Calculated properties

La6FeAs2 (P-62m) by r2SCAN+rVV10 => volume 27.7 Å³/atom
Zr4TiZn7 (P-1) by r²SCAN => volume 17.4 Å³/atom
NaAcMo2O8 (I-4) by r²SCAN => volume 14.6 Å³/atom
ScPtCuAu (I-4m2) by r²SCAN => volume 15.8 Å³/atom
K2TiH2F8 (P2_1/c) by r²SCAN => volume 13.9 Å³/atom
K (Fm-3m) by r²SCAN => volume 76.8 Å³/atom [lab value: K (Im-3m): volume 71.77 Å³/atom (66 K, diffraction)]
LiAgTeCl6 (P-31c) by r2SCAN+rVV10 => volume 23.8 Å³/atom
Ca2Zn3Al6 (P-62m) by r²SCAN => volume 19.6 Å³/atom